Computed values

| Crystal | Symmetry | System | Method | Remark | Result | experiment |
|---|---|---|---|---|---|---|
| InBN2 | Cm | +1% [010] uniaxial strain | DFT-PBEsol | - | average volume per atom 11.3 Å^3/atom | - |
| tetragonal perovskite barium titanate | - | - | DFT-HSE06 | - | computed band gap 3.27 eV | band gap = 3.3 eV (perovskite, approximate) |
| MgSeO4 | Cmcm | +3% biaxial strain in the (001) plane | DFT-PBE | - | average volume per atom 13.3 Å^3/atom | - |
| GeSi2 | P3m1 | - | PBEsol0 | - | computed band gap 1.67 eV | - |
| PbZnS2 | R3m | - | DFT (LDA) | - | formation enthalpy -0.55 eV atom⁻¹ | - |
| ordered Ba0.5Sr0.5TiO3 | P4mm | (110) biaxial strain, ε = -2% | rigid-ion Morse (force field) | doubtful | strain-induced change in total energy 11.39 meV atom⁻¹; mean biaxial stress (tension positive) -7.547 GPa | - |
| NaFe3Ir4O12 | Immm | - | DFT-r2SCAN | - | net magnetization 0.38 μ_B/atom | - |
| Co4GeSi3 | P21 | at 2.5 GPa | DFT-PBE | - | d_max from Co to its first coordination shell 2.807 Å; dilatation ΔV/V -1.189 % | - |
| Ni2Cu3 | C2/m | +0.75% biaxial strain in the (100) plane | EAM (force field) | - | strain-induced change in total energy 1.022 meV atom⁻¹; mean biaxial stress (tension positive) 1.859 GPa | - |
| ordered Ge1.5Si1.5N4 | R3 | (0001) biaxial strain, ε = +0.8% | DFT-PBEsol | - | computed lowest direct bandgap 3.057 eV | - |
| MoPtMn2 | F-43m | - | WC | doubtful: it includes the strain energy of another functional's geometry | formation enthalpy 0.10 eV atom⁻¹ | - |
| Ta2NbW3 | Cmmm | - | PET-OMAD-S (machine-learned potential) | - | bulk elastic modulus 227 GPa | - |
| 211 MAX phase vanadium aluminum carbide | - | (0001) biaxial strain, ε = +2% | PET-OMAD-S (machine-learned potential) | - | average volume per atom 12.0 Å^3/atom | - |
| orthorhombic tridymite (silica) | C2221 | - | DFT-r2SCAN | - | computed lowest direct bandgap 6.331 eV | SiO2 (P42/mnm): optical gap = 8.75 eV (single crystal, 290 K, optical absorption threshold) |
| Zr4O7Te | Pmm2 | - | r²SCAN+rVV10 | - | computed lowest direct bandgap 0.429 eV | - |
| wurtzite magnesium telluride | - | - | DFT (LDA) | - | average volume per atom 32.5 Å^3/atom | volume = 33.00 Å³/atom (diffraction) |